Calculated properties

Within optB88-vdW, MgMoBr6 (magnesium molybdenum bromide) [R-3, rhombohedral] is found to have a formation energy from the elements of -1.20 eV per atom.

disilver trioxide (Ag2O3) [Fdd2, orthorhombic] ([001] axis strained uniaxially by -1.5%) was studied in DFT-HSE06, where its volume equals 12.6 Å3/atom. Experimentally, unstrained Ag2O3 (Fdd2) has a volume of 12.36 Å³/atom (diffraction).

Si4C3Ge [P-43m, cubic] was studied in DFT-PBEsol (remark: without LO-TO splitting), where its highest-frequency Γ mode without LO–TO splitting equals 650 cm^-1.

intermetallic Pd2AuCu [P4/mmm, tetragonal] was studied in TPSS (remark: doubtful: it includes the strain energy of another functional's geometry), where its formation energy from the elements equals -0.08 eV per atom.

Within DFT-PBEsol, KAuC2 (potassium gold carbide) [P4/mmm, tetragonal] (remark: without LO-TO splitting) is found to have a highest-frequency Γ mode without LO–TO splitting of 1990 cm^-1. Experimentally, it has a highest zone-centre phonon of 1997 cm⁻¹ (powder, Raman).

Within DFT-PBEsol, Ta4N2PAs [P-6m2] is found to have a B_0 of 240 GPa.

Within DFT-PBEsol, Al3NAs2 [I-4m2, tetragonal] is found to have a lowest q = 0 optical phonon frequency ν_opt (minus sign if imaginary) of 78.83 cm^-1, a Tr(κ_L)/3 at room temperature of 17.22 W m⁻¹ K⁻¹, a phonon thermal conductivity perpendicular to the c-axis at room temperature of 20.41 W m⁻¹ K⁻¹ and an isotopically pure lattice thermal conductivity κ_pure at room temperature, averaged over x, y and z of 17.22 W m⁻¹ K⁻¹.

AlGa3Se4Te2 [Cm] was studied in DFT-r2SCAN, where its lowest q = 0 optical phonon frequency ν_opt (minus sign if imaginary) equals 43.39 cm^-1.

Within rSCAN, ZrRu4Zn2Ge (zirconium ruthenium zinc germanide) [P4/mmm, tetragonal] is found to have a calculated band-gap energy of 0.00 eV.

Within DFT-r2SCAN, intermetallic MgZrCuZn [F-43m, cubic] is found to have a mean density of states in a window of roughly ±0.2 eV centred on E_F of 0.383 states/eV per atom and an average v_F of 6.414 10⁵ m/s.

Within DFT-HSE06, intermetallic BaCuZn2 [R3m, rhombohedral] is found to have a volume of 24.5 Å3/atom.

KAlSi (potassium aluminum silicide) [P6_3/mmc, hexagonal] was studied in DFT (LDA), where its volume equals 26.6 Å3/atom.

Within optB86b-vdW+U, CaHfSiO5 [C2/c, monoclinic] (remark: doubtful) is found to have a directional harmonic mean hole mass ⟨1/m_h*⟩⁻¹ of 1.383 m_0.

Within DFT-PBEsol, NbRuSi (niobium ruthenium silicide) [I4mm, tetragonal] is found to have a θ_D from elastic constants of 482.4 K.

Within PBEsol+SOC, copper(II) selenite (CuSeO3) [P-1, triclinic] (at 2 GPa) (remark: not the ground state) is found to have a total magnetic moment per atom of 0.20 Bohr magnetons per atom. In the lab, CuSeO3 (Pnma) at ambient pressure shows a saturation moment per atom of 0.14 μB (powder, magnetometry).

CuCd2AlS4 (copper cadmium aluminum sulfide) [I-4, tetragonal] was studied in r2SCAN+D4, where its volume equals 21.3 Å3/atom.

chalcopyrite InGaAs2 was studied in DFT-PBEsol, where its formation energy from the elements equals -0.25 eV per atom.

Within MS0, CsBrF2 [R-3m, rhombohedral] ((0001)-plane biaxial strain: +1.5%, cell clamped out of plane) is found to have an E(ε) − E(0) of 0.365 meV/atom and a ⟨σ_∥⟩ (tension positive) of 0.456 GPa.

Within DFT-r2SCAN, PbSi3Ge8 [P1, triclinic] is found to have a calculated density of 5.192 g cm⁻³, an average nearest-neighbor distance of 2.430 Å, an a of 6.989 Å, a length of lattice vector b of 6.990 Å, a lattice parameter c of 6.991 Å and an average bond length from Pb to its 4 closest atoms of 2.660 Å.

TaMo3CN [Cm] was studied in optB88-vdW, where its mean density of states in a window of roughly ±0.2 eV centred on E_F equals 0.570 states/eV per atom.

MgCdZnO3 [P3m1] was studied in TASK (remark: doubtful), where its directional harmonic mean hole mass ⟨1/m_h*⟩⁻¹ equals 1.029 m_0.

Ga3AsSb2 [P3m1] was studied in DFT (LDA), where its mean density of states in a window of roughly ±0.2 eV centred on E_F equals 0.036 states/eV per atom.

Within BEEF-vdW, 2H-tin(IV) sulfide [P-3m1, trigonal] (biaxial ε_∥ = +1.6%, (10-10) plane) is found to have an E(ε) − E(0) of 2.319 meV/atom and a ⟨σ_∥⟩ (tension positive) of 0.917 GPa.

Cd2Hg2SSe3 [Pm] was studied in PET-MAD-S 1.6 (machine-learned potential), where its modulus of rigidity (Hill average) equals 13.57 GPa, its VRH Young's modulus equals 37.29 GPa, its highest phonon frequency at q = 0 for the cell used in the calculation equals 256.1 cm^-1, its excess enthalpy over a mechanical mixture of Pm Cd4SSe3 and Pm Hg4SSe3 equals 1.692 meV/atom, its Voigt-Reuss-Hill Poisson ratio ν_VRH equals 0.373 and its longitudinal wave speed c_L in a polycrystal equals 3.206 km/s.